Simulation summary

* 6R-TaS2 (R3m), Au(Ta) (site 1 of 2), 1 in every 8 substituted: r²SCAN+rVV10 lattice constant a 3.377 Å, cell parameter along the c axis 35.91 Å, mean dopant–neighbour distance over the 6 closest atoms 2.548 Å, per-atom volume change ΔV/V0 2.205 %
* Ga2Cu2MgSr (P-3m1), (11-20) surface plane, t_film = 8.5 Å: SG4 E_vac − EF 3.57 eV
* ThCr2Si2-type BaRu2As2 (I4/mmm), (101) surface, 11.8 Å film: GGA-PBEsol E_vac − EF 4.27 eV
* Ca4Au5In (P4/mmm): r²SCAN cell volume per atom 22.8 Å^3/atom
* Zr5Te4 (I4/m), Cl(Te), 1 in every 12 substituted: r²SCAN+SOC density of states within about 0.4 eV of the Fermi energy 0.601 states/eV per atom
* Cs2NH5 (Cm): r²SCAN compression modulus 9 GPa
* PdBaO3 (C2/m): PBEsol+DMFT largest long-lived d-shell local moment in the paramagnetic state 0.000 Bohr magnetons, largest unscreened (instantaneous) d-shell local moment 1.110 Bohr magnetons
* GaRhLa (P4/nmm), neutral Rh(La), 24-atom simulation cell, with respect to the elemental phases: r²SCAN+D3(BJ)-ATM defect formation energy 2.46 eV
* Zr8Sc, thin (10-10)-oriented layer, thickness ≈ 7 Å, indexed as {11-20} in the underlying hexagonal cell, Ti substituted for the outermost Zr: HSE06 net magnetic moment μ 1.19 Bohr magnetons per atom
* RuAgKF6 (P312), neutral Ag(i), calculated in a cell of 27 atoms: HSE06 (remark: doubtful) calculated maximum gap around the Fermi energy 1.498 eV
* Heusler InNi2Zr (Fm-3m): r²SCAN lattice constant a 6.271 Å; vs lab value: a = 6.288 Å
* Ga9NAs8 (P31m), neutral As(i), calculated in a cell of 36 atoms: r²SCAN+D3(BJ) calculated occupied-unoccupied gap 0.177 eV
* NbCu3S2Te2 (Cmm2), Se(S), 1 in every 8 substituted: SevenNet-0 (machine-learned potential) substitution energy 0.13 eV
* Pt3SeS3Te2 (P3m1), neutral V(Te) (site 2 of 2), calculated in a cell of 36 atoms: r²SCAN+D3(BJ) mean outward NN displacement Δr around the defect 0.022 Å, maximum host-atom displacement 0.078 Å
* monoclinic NbAlO4 (C2/m), Ir(Nb), 16.7% Ir-doped: r²SCAN calculated occupied-unoccupied gap 0.891 eV
* LiNbO3-type MgTiO3 (R3c), Sr substituting for Ti, 1 in 8: LAK total spin moment ms of the cell 2 Bohr magnetons, largest on-site spin moment 0.513 Bohr magnetons